{"compound": "Ba₂SCl₂", "space_group": "P3̄m1", "method": "DFT (LDA)", "volume [Å³/atom]": 30}
{"compound": "RbCs₃S₂", "space_group": "P4̄m2", "system": "at 0.5 gigapascals", "method": "PET-OMat-S (machine-learned potential)", "volume [Å³/atom]": 43}
{"compound": "MoNiP₂", "space_group": "P6₃/mmc", "method": "r2SCAN+rVV10", "volume [Å³/atom]": 13}
{"compound": "Ca2PdInN", "space_group": "P4/mmm", "method": "PET-OMat-S (machine-learned potential)", "volume [Å³/atom]": 20}
{"compound": "AlBa", "space_group": "Pm3̄m", "method": "DFT (LDA)", "volume [Å³/atom]": 32}
{"compound": "In₃Te₄", "space_group": "R3̄m", "system": "+1% isotropic strain within the (0001) plane", "method": "optB86b-vdW", "volume [Å³/atom]": 31}
{"compound": "Ga₃B₂P₃Sb₂", "space_group": "R3m", "system": "+1% isotropic strain within the (0001) plane", "method": "DFT (r2SCAN)", "volume [Å³/atom]": 20}
{"compound": "Y₆SbAs₃Se₂", "space_group": "C2", "method": "DFT-PBEsol", "volume [Å³/atom]": 24}
{"compound": "Al₃In₂As₂Sb₃", "space_group": "R3m", "system": "-3% isotropic strain within the (0001) plane", "method": "DFT-PBEsol", "volume [Å³/atom]": 28}
{"compound": "W₅TiTa₄", "space_group": "P4/mmm", "method": "PET-OMAD-S (machine-learned potential)", "volume [Å³/atom]": 16}
{"compound": "NbCoMo4", "space_group": "Cmm2", "system": "+2.4% biaxial strain in the (001) plane", "method": "hybrid DFT (HSE06)", "volume [Å³/atom]": 15}
{"compound": "Bi₂GaInMg₄N₈", "space_group": "Pm", "method": "DFT-PBEsol", "volume [Å³/atom]": 14}
{"compound": "NiB", "space_group": "C2/m", "experimental value": "NiB (Cmcm): volume = 8.02 Å³/atom (diffraction)", "method": "DFT (r2SCAN)", "volume [Å³/atom]": 9}
{"compound": "In₂AlGa₂N₅", "space_group": "R3m", "method": "r2SCAN+SOC", "volume [Å³/atom]": 13}
{"compound": "CaP₄", "space_group": "P2₁/c", "method": "r2SCAN+D4", "volume [Å³/atom]": 23}
{"compound": "Fe4Al3", "space_group": "I4/mmm", "method": "MEAM (force field)", "volume [Å³/atom]": 13}
{"compound": "NiLiPd₆Pt₄", "space_group": "I4/mmm", "method": "BEEF-vdW", "volume [Å³/atom]": 15}
{"compound": "alpha-SnTe", "experimental value": "SnTe (Fm-3m): volume = 31.55 Å³/atom (diffraction)", "method": "DFT (r2SCAN)", "volume [Å³/atom]": 33}
{"compound": "HgMg₂STe₂", "space_group": "Imm2", "method": "PBEsol+D3(BJ)", "volume [Å³/atom]": 29}
{"compound": "Rb2AgCl7", "space_group": "I4/mmm", "method": "DFT (r2SCAN)", "volume [Å³/atom]": 30}
{"compound": "Al2BAs3", "space_group": "I-4m2", "system": "+0.75% biaxial strain in the (001) plane", "method": "SCAN+rVV10", "volume [Å³/atom]": 20}
{"compound": "SnCdO₃", "space_group": "C2/m", "method": "rVV10", "volume [Å³/atom]": 14}
{"compound": "Mg₂STe", "space_group": "P3m1", "system": "+1.5% isotropic strain within the (0001) plane", "method": "DFT-PBEsol", "volume [Å³/atom]": 28}
{"compound": "CaO", "space_group": "P6₃/mmc", "experimental value": "CaO (Fm-3m): volume = 13.97 Å³/atom (293 K, diffraction)", "method": "WC", "volume [Å³/atom]": 14}
{"compound": "ZnHg₂Cd₂Se₅", "space_group": "Cm", "system": "+1.5% isotropic strain within the (001) plane", "method": "DFT (LDA)", "volume [Å³/atom]": 27}
{"compound": "BiPS₂I₂", "space_group": "Pm", "method": "r2SCAN+D3(BJ)", "volume [Å³/atom]": 32}
{"compound": "FeLaF₆", "space_group": "Fm3̄m", "system": "-1.6% isotropic strain within the (110) plane", "method": "hybrid DFT (HSE06)", "volume [Å³/atom]": 19}
{"compound": "Sc₂La₃P₄As", "space_group": "Immm", "method": "DFT-PBEsol", "volume [Å³/atom]": 24}
{"compound": "HfMgSiO₅", "space_group": "Cc", "system": "at 4 gigapascals", "method": "PET-OMAD-S (machine-learned potential)", "volume [Å³/atom]": 12}
{"compound": "Tl₂YLaTeS₃", "space_group": "Pm", "method": "DFT-PBEsol", "volume [Å³/atom]": 29}
{"compound": "Mg₇CaO₈", "space_group": "P3m1", "method": "hybrid DFT (HSE06)", "volume [Å³/atom]": 12}
{"compound": "SnSiO₄", "space_group": "C222₁", "method": "DFT (r2SCAN)", "volume [Å³/atom]": 16}